{"formula": "strontium lead oxide (Sr4PbO6)", "sg": "R-3c", "xc": "r2SCAN meta-GGA", "ρ [g/cm³]": 6.15, "signed distance to the hull of all other phases (positive above) [meV/atom]": 36, "cohesive energy E_c [eV per atom]": 4.95}
{"formula": "Ti5TaOs4 intermetallic", "sg": "R-3m", "xc": "r2SCAN meta-GGA", "volume per atom [Å^3/atom]": 15}
{"formula": "Zr3GeO8", "sg": "I-42m", "xc": "HSE06 hybrid DFT", "HSE06 bulk modulus [GPa]": 221, "elastic shear modulus μ at the HSE06 level [GPa]": 62, "Young's modulus calculated with HSE06 [GPa]": 169}
{"formula": "magnesium aluminum oxide (MgAl10O16)", "sg": "R3m", "case": "(10-11) surface plane", "xc": "r2SCAN meta-GGA", "remark": "may be polar", "surface energy [J/m²]": 1.8}
{"formula": "Zr5AgSn3 intermetallic", "sg": "P6_3/mcm", "xc": "r2SCAN meta-GGA", "magnetic moment [μ_B/atom]": 0.0}
{"formula": "Fe3Al2Si3", "sg": "P-1", "xc": "r2SCAN meta-GGA", "magnetic moment [μ_B/atom]": 0.0}
{"formula": "ordered TlTe0.5S1.5", "sg": "Pnma", "xc": "HSE06 hybrid DFT", "calculated energy band gap [eV]": 1.7, "experiment": "smallest direct gap 1.61 eV (UV/Vis/NIR absorption)"}
{"formula": "cubic antiperovskite Ca3PN", "xc": "r2SCAN meta-GGA", "formation energy per atom [eV per atom]": -1.2}
{"formula": "ordered Mg0.25Zn0.75Se", "sg": "P-43m", "xc": "HSE06 hybrid DFT", "calculated energy band gap [eV]": 2.6}
{"formula": "iron cobalt silicide (Fe3Co4Si)", "sg": "I4/mmm", "xc": "r2SCAN meta-GGA", "bulk modulus [GPa]": 209}
{"formula": "yttrium gallium nitride (Y3GaN)", "sg": "Pm-3m", "xc": "r2SCAN meta-GGA", "volume per atom [Å^3/atom]": 21}
{"formula": "Nd2Hf3O8Cl2", "sg": "Pbcn", "xc": "r²SCAN+rVV10", "remark": "4f moments left out", "magnetic moment [μ_B/atom]": 0.0}
{"formula": "hexagonal dilithium peroxide", "xc": "r²SCAN+rVV10", "formation energy per atom [eV per atom]": -1.6, "experiment": "formation enthalpy -632.62 kJ/mol (hexagonal, 298 K)"}
{"formula": "magnesium aluminum telluride (MgAl2Te4)", "sg": "I-4", "xc": "r²SCAN+rVV10", "magnetic moment [μ_B/atom]": 0.0}
{"formula": "calcium tin selenide (CaSnSe2)", "sg": "P4/mmm", "case": "(110) surface plane", "xc": "r²SCAN+rVV10", "surface energy [J/m²]": 0.5}
{"formula": "niobium gallium germanide (NbGaGe)", "sg": "Fdd2", "xc": "r2SCAN meta-GGA", "formation energy per atom [eV per atom]": -0.3}
{"formula": "calcium zinc oxide (CaZn2O3)", "sg": "Immm", "xc": "r²SCAN+rVV10", "shear modulus [GPa]": 59, "elastic modulus [GPa]": 155}
{"formula": "Zn2Si2AsP3", "sg": "C2", "xc": "r2SCAN meta-GGA", "ρ [g/cm³]": 3.78, "signed distance to the hull of all other phases (positive above) [meV/atom]": 4, "cohesive energy E_c [eV per atom]": 3.53}
{"formula": "tin selenide (Sn3Se4)", "sg": "Pbam", "xc": "r²SCAN+rVV10", "magnetic moment [μ_B/atom]": 0.0}
{"formula": "hexagonal diiron phosphide", "xc": "r2SCAN meta-GGA", "volume per atom [Å^3/atom]": 11, "experiment": "volume 11.46 Å³/atom (diffraction)"}
{"formula": "scandium hafnium tantalum germanide (ScHf4TaGe4)", "sg": "P4/m", "xc": "r²SCAN+DMFT at 600 K with a fixed double counting, paramagnetic", "E_g (DMFT, paramagnetic) [eV]": 0.0, "DMFT mass enhancement": 1.01, "linear specific-heat coefficient γ (DMFT, per f.u.) [mJ/(mol K²)]": 17.9, "maximum instantaneous local moment along a single axis (DMFT) [μ_B]": 1.66, "largest long-lived local moment along one axis in paramagnetic DMFT [μ_B]": 0.07}
{"formula": "Y2CTe", "sg": "P6_3/mmc", "xc": "r2SCAN meta-GGA", "formation energy per atom [eV per atom]": -1.1}
{"formula": "HfNbC2", "sg": "R-3m", "xc": "r2SCAN meta-GGA", "shear modulus [GPa]": 208, "elastic modulus [GPa]": 501}
{"formula": "Hf4C2O", "sg": "C2/m", "xc": "r2SCAN meta-GGA", "shear modulus [GPa]": 121, "elastic modulus [GPa]": 300}